formula, space group, system, theory, remark, average volume per atom [Å³/atom], measured
CsTaF6 (cesium hexafluorotantalate(V)), R-3, -, PBEsol, -, 26.4, -
CuAu5, P2/m, -, PBEsol, -, 16.4, -
monoclinic AgCNS, -, -1.5% uniaxial strain along [100], PBEsol, doubtful: it relaxed to a cell whose proportions differ from the given one's by over 8%, 17.2, unstrained AgCNS (C2/c): volume = 17.71 Å³/atom (diffraction)
Ca3SeTe2, P-3m1, -, PBEsol, -, 29.1, -